DFT results

We ran r²SCAN+rVV10 on I1 Mg1 in P6_3/mmc and found that its formation energy per atom is -0.70 eV atom⁻¹. We ran r²SCAN+rVV10 on Ag1 Cd1 Rb1 Te2 (010) in Cccm (remark: may be polar) and found that its surface energy is 0.67 J/m^2. We ran AMSET (on r²SCAN's bands) on rocksalt BaO (wavelength: 248, thickness: 2000, diameter: 80, bias: 5, gap: HSE06, bands: semilocal) and found that its electron mobility (μe) in the PD is 28.9 cm²/(V s) and its photodiode hole mobility μh is 8.3 cm²/(V s). When O1 Sc3 Zn1 in Pm-3m is calculated with DFT-r2SCAN, the magnetization M is 0.00 μB per atom. We ran DFT-r2SCAN on C1 F1 Y1 in C2/m (spin-orbit: if heavy) and found that its r2SCAN electron-phonon resistivity at 300 K in the lowest-resistivity direction, including any SOC correction is 12.60 μΩ cm, its resistivity anisotropy ρ_max/ρ_min (r2SCAN, with any spin-orbit correction) is 81.34, its phonon-limited resistivity at 77 K from the Ziman formula (r2SCAN, including any spin-orbit correction) is 4.44 μΩ cm, its relative increase in electron-phonon resistivity with temperature at 300 K in r²SCAN (spin-orbit correction included, if any) is 0.381 % per K, its r2SCAN Drude scattering time τ of electrons at 300 K, including any SOC correction is 9.0 fs and its Drude plasma frequency calculated with r2SCAN is 4.34 eV. We ran DFT-HSE06 on CuMg5O6 in C2/m and found that its cutoff MFP giving half of the total lattice thermal conductivity at 300 K by the BTE with the HSE06 hybrid functional is 51.7 nm and its four-phonon scattering fraction for heat-carrying phonons at 300 K (BTE, HSE06) is 7.2 %. When CdBe3Se4 in Pmn21 is calculated with r²SCAN+rVV10, the G-modulus is 39 GPa and the Young's modulus is 99 GPa. We ran r²SCAN+rVV10 on Hf1 K2 O6 Re1 in R-3m and found that its G-modulus is 38 GPa and its Young's modulus is 102 GPa. We ran r²SCAN, harmonic on Au4 Cu9 Sr1 in I4/mcm and found that its softest optical mode frequency at the Γ point (r2SCAN, negative for an unstable mode) is 58 1/cm, its highest Γ-point phonon frequency without LO-TO splitting (r2SCAN) is 258 1/cm, its lowest phonon frequency at cell-doubling wave vectors from r2SCAN (negative values denote imaginary modes) is 38 1/cm, its max. imag. phonon freq. (r2SCAN, listed as negative, 0 if none) is 0 1/cm, its maximum phonon frequency (r2SCAN) is 258 1/cm and its phonon DOS centroid (r2SCAN) is 134 1/cm. We ran DFT-r2SCAN on wurtzite BeO (11-20) and found that its surface energy is 1.62 J/m^2. We ran DFT-PBEsol on B2 Mg1 Ru2 in P4/mbm and found that its bulk modulus B is 240 GPa. We ran r²SCAN+D4 on C2 Cl2 Y3 in R-3m and found that its formation energy per atom is -1.33 eV atom⁻¹. When ZnMo3Te4 in P-1 is calculated with r²SCANh, the theoretical E_gap is 1.30 eV. We ran r²SCANh on Ga1 Se1 in Pnnm and found that its theoretical Eg (direct) is 2.37 eV, its theoretical Eg^SOC is 2.00 eV, its ρ is 4.71 g/cm^3 and its formation energy with respect to competing phases is 98 meV atom⁻¹. In the lab, Ga1 Se1 (phase not stated) shows a smallest direct gap of 2.0 eV (single crystal, 298 K, E0 reflection peak at zone centre, same for both polarizations) and a density of 5.03 g/cm³ (298 K). In the lab, Ga1 Se1 (ε) shows a band gap of 2.0 eV (298 K, direct). We ran r²SCAN+rVV10 on Hg1 Pt2 (01-11) in P-3m1 and found that its surface energy is 1.10 J/m^2. When hexagonal ZnIn2S4 in P-3m1 is calculated with HSE06 with spin-orbit coupling where it matters, the average electron effective mass is 0.30 m0. When Rb4Bi4O11F in P4/mmm is calculated with r²SCAN+rVV10, the G-modulus is 78 GPa and the Young's modulus is 189 GPa. When LiSrAlSb2 in P2/m is calculated with DFT-r2SCAN, the ρ is 4.32 g/cm^3, the formation energy with respect to competing phases is -16 meV atom⁻¹ and the cohesive energy per atom is 3.22 eV atom⁻¹. We ran Boltzmann equation in r²SCAN on N6 Re2 W1 Zr1 in Amm2 (temperature: 300) and found that its average frequency-normalised phonon linewidth at 300 K (Boltzmann transport, r2SCAN) is 0.27 % and its r2SCAN BTE coherent share of κ_lat at 300 K is 0.26 %. When Ag1 Ga1 Hg2 S4 in I-42m (bands: hse06, direction: fastest, kelvin: 300, field: 100, length: 50) is calculated with ensemble Monte Carlo (on r²SCAN's valleys corrected by HSE06), the peak electron drift velocity is 1.92 10⁷ cm/s, the field required for 90% of maximum electron velocity is 28 kV/cm, the field Ep at the maximum of the electron velocity-field characteristic is 36 kV/cm, the drop in electron drift velocity from its peak to its value at twice the peak field is 29 %, the electron drift velocity vd at E = 100 kV/cm is 1.13 10⁷ cm/s and the average carrier energy for electrons under a 100 kV/cm applied field is 1.142 eV. We ran DFT-r2SCAN on Ba1 Cs1 O20 Rb5 Si8 in Pm and found that its G-modulus is 19 GPa and its Young's modulus is 50 GPa. We ran DFT-r2SCAN on Cs2 Ge1 O4 Sr1 in P2_1/m and found that its ρ is 4.86 g/cm^3, its formation energy with respect to competing phases is -20 meV atom⁻¹ and its cohesive energy per atom is 4.51 eV atom⁻¹. We ran DFT-r2SCAN on Si2 W1 in Cccm and found that its G-modulus is 190 GPa and its Young's modulus is 450 GPa. When Si2 W1 (I4/mmm) is measured, the shear modulus is 204 GPa. When Si2 W1 (tetragonal, I4/mmm) is measured, the Young's modulus is 438 GPa. We ran DFT-HSE06 on As1 Ga1 Ge1 La1 O2 Y1 Zn1 in R3m and found that its HSE06 Fermi surface complexity factor for electrons is 7.5, its HSE06 electron effective mass along the lightest direction is 0.25 m0, its HSE06 electron effective mass along the heaviest direction is 2.00 m0, its min[E_CB2(k) − E_CB1(k)] for k near the CBM (HSE06) is 0.60 eV, its assured electron complexity factor (HSE06) is 7.5 and its assured DOS mass md* for electrons from HSE06 is 1.36 m0. We ran DFT-r2SCAN on Pt2Cu5Be5 in P4/nmm and found that its magnetization M is 0.00 μB per atom. We ran DFT-r2SCAN on Mg3 O11 Ta6 in P-3m1 (temperature: 300) and found that its c-axis phonon thermal conductivity κph at T = 300 K (Boltzmann transport equation, r²SCAN meta-GGA) is 13.58 W/m·K. We ran DFT-r2SCAN on Be1 Ca2 Pd6 in Fm-3m and found that its G-modulus is 34 GPa and its Young's modulus is 91 GPa. We ran r²SCAN+rVV10 on Os1 P6 Ru5 Ti6 (231) in Amm2 and found that its surface energy is 2.02 J/m^2. We ran AMSET without the carriers' screening of phonons (r²SCAN's bands fitted to HSE06's, with spin-orbit coupling) on Au1 Sb1 Te1 in C2/c (temperature: 600, bands: hse06, carriers: holes, doping: 19) and found that its inverse hole lifetime due to polar phonons in the impurity-free crystal at 600 K is 12.7 per ps and its thermoelectric power from AMSET for 10¹⁹ holes/cm³ at 600 K is 303 uV/K. We ran HSE06+D3 on Be1 Li1 N1 in P6_3/mmc and found that its V/N is 7.1 Å^3/atom. Experiment gives Be1 Li1 N1 (P21/c) a volume of 8.58 Å³/atom (diffraction). We ran DFT-r2SCAN on Li2Lu2Y4N7 in R-3m and found that its formation energy per atom is -1.63 eV atom⁻¹. We ran DFT-r2SCAN on Al2 Be2 C1 S1 Se2 in Pmm2 and found that its V/N is 16.1 Å^3/atom.